DFT results

crystal	symmetry	case	expt.	theory	remark	cell volume per atom [Å^3/atom]
GaAl3Sb3As	R3m	-	-	GGA-PBEsol	-	27.4
SnSe2	R-3m	-	SnSe2 (P-3m1): volume 25.73 Å³/atom (diffraction)	r2SCAN+rVV10	-	26.8
Mo3S2Se3Te	Cm	-	-	rVV10	-	21.2
GaAl5As6	Pmm2	-	-	GFN1-xTB (tight binding)	-	22.0
CGa4Cl6O	R3m	-	-	r2SCAN+D3(BJ)	-	25.2
La2Pt2SbAs	C2/m	-	-	HSE06 hybrid DFT	-	23.8
Cu2GaZn3	P-4m2	-	-	GAM	-	17.5
Al2PSb	R3m	external pressure of 4 GPa	-	DFT-LDA	-	23.0
Ga3N2As	P3m1	-	-	r2SCAN+rVV10+SOC	-	14.5
PdNiGe2Si2	R-3m	-	-	GGA-PBEsol	-	15.5
TiGeSi	Fdd2	-	-	HSE06 hybrid DFT	-	14.8
Ta3NbRh4	I4/mmm	-	-	HSE06 hybrid DFT	-	15.5
Ga2AlN2As	Imm2	-	-	GGA-PBEsol	-	14.2
ScInN2	P3m1	uniaxial strain ε = -1.5% along [1-100]	-	MS-B86bl	-	15.3
Bi4Sb2S3	P-3m1	-	-	HSE06+D3(BJ)	-	26.9
stannite Cu2HgSiTe4	I-42m	-	-	HISS+SOC	-	27.8
AlGa3SnSb2Te	Cm	-	-	PBEsol0+SOC	-	28.6
In2Ga2NSb3	P3m1	-	-	GGA-PBEsol	-	26.4
aluminum orthoniobate	I41md	-	-	HSE06 hybrid DFT	-	10.2
Li2BaCaBi2	P-3m1	-	-	PET-OMat-S (machine-learned potential)	-	29.9
Pd5Pt	P4/mmm	-	-	EAM (force field)	-	14.7
Mo7Au	P4/mmm	-	-	r2SCAN meta-GGA	-	15.9
ZrRuAl	Cmcm	-	-	MACE-MPA-0 (machine-learned potential)	-	17.3
HfTa2Nb2	P-1	-	-	HISS	-	18.9
Ge3S5Se	Cm	-	-	PET-MAD-S 1.6+D3(BJ) (machine-learned potential)	-	20.1
Ir6Cu3MgZn2	Cmm2	-	-	GGA-PBEsol	doubtful: it relaxed to a cell whose proportions differ from the given one's by over 8%	13.6
MgHg3ZnTe5	R3m	-	-	SOGGA11	-	36.6
GaAl5SbAs5	P3m1	-3% (0001) biaxial strain	-	WC	-	22.8
NbIrCo2	P4/mmm	-0.8% (110) biaxial strain	-	N12	-	12.6
ReFe2Ni	P4/mmm	external pressure of 2.5 GPa	-	GGA-PBEsol	doubtful: it relaxed to a cell whose proportions differ from the given one's by over 8%	11.1
ZnCd4SSe4	Imm2	-	-	GGA-PBEsol	-	26.2
LaCuSb	I41md	-	-	MACE-MPA-0 (machine-learned potential)	-	24.9